Simulation summary

Within PET-OMAD-S (machine-learned potential), rhenium carbide (ReC2) (P6_3/mmc, hexagonal) (remark: without LO-TO splitting) is found to have a highest optical phonon frequency at Γ of 690 cm⁻¹.
Within PBEsol, silicon carbide (P3m1, trigonal) (-1% [1-100] uniaxial strain) (remark: without LO-TO splitting) is found to have a highest optical phonon frequency at Γ of 920 cm⁻¹. When unstrained SiC (3-layer polytype, F-43m) is measured, the highest zone-centre phonon is 795 cm⁻¹ (Raman).
Within PBEsol, HfRuPdSi2 (I-4m2) (remark: without LO-TO splitting) is found to have a highest optical phonon frequency at Γ of 559 cm⁻¹.
Within PBEsol, B2 YCu (remark: without LO-TO splitting) is found to have a highest optical phonon frequency at Γ of 146 cm⁻¹.
K2Te (Fm-3m) was studied in PET-OMAD-S (machine-learned potential) (remark: without LO-TO splitting), where its highest optical phonon frequency at Γ equals 109 cm⁻¹.
Within PET-OMat-S+D3(BJ) (machine-learned potential), 2H-SnS2 (P-3m1) (at 3 GPa) (remark: without LO-TO splitting) is found to have a highest optical phonon frequency at Γ of 337 cm⁻¹. Measurements on SnS2 (P-3m1) at ambient pressure find a highest zone-centre phonon of 339 cm⁻¹ (single crystal, room-temperature far-infrared reflectivity).
Within PBEsol, 4H-zinc sulphide (initial space group P63mc) (remark: without LO-TO splitting) is found to have a highest optical phonon frequency at Γ of 338 cm⁻¹. As measured, ZnS (F-43m) has a highest zone-centre phonon of 278 cm⁻¹ (at 16 K, by Raman scattering).
scandium silicide (Sc2Si) (P6_3/mmc, hexagonal) was studied in PBEsol (remark: without LO-TO splitting), where its highest optical phonon frequency at Γ equals 329 cm⁻¹.
rock-salt lithium iodide was studied in PBEsol (remark: without LO-TO splitting), where its highest optical phonon frequency at Γ equals 161 cm⁻¹. In the lab, LiI (Fm-3m) shows a highest zone-centre phonon of 144 cm⁻¹ (film, far-infrared transmission).
VZrTiN3 (I4mm) was studied in PBEsol (remark: without LO-TO splitting), where its highest optical phonon frequency at Γ equals 663 cm⁻¹.
γ-titanium aluminide (+3% biaxial strain parallel to (001), zero out-of-plane strain) was studied in PET-MAD-S 1.6 (machine-learned potential) (remark: without LO-TO splitting), where its highest optical phonon frequency at Γ equals 307 cm⁻¹.
A15 AuTa3 (Pm-3n, cubic) was studied in PET-OMAD-S (machine-learned potential) (remark: without LO-TO splitting), where its highest optical phonon frequency at Γ equals 230 cm⁻¹.
niobium dicarbide (P6/mmm, hexagonal) was studied in PBEsol (remark: without LO-TO splitting), where its highest optical phonon frequency at Γ equals 472 cm⁻¹.
Within PET-MAD-S 1.6 (machine-learned potential), B2 RuZr (Pm-3m, cubic) ((001)-plane biaxial strain: +3%) (remark: without LO-TO splitting) is found to have a highest optical phonon frequency at Γ of 152 cm⁻¹.
Within PBE, the Au-Ga compound AuGa2 (Fm-3m, cubic) (remark: without LO-TO splitting) is found to have a highest optical phonon frequency at Γ of 134 cm⁻¹.
Within PET-OMAD-S (machine-learned potential), indium aluminum antimonide (InAlSb2) (P3m1, trigonal) (remark: without LO-TO splitting) is found to have a highest optical phonon frequency at Γ of 296 cm⁻¹.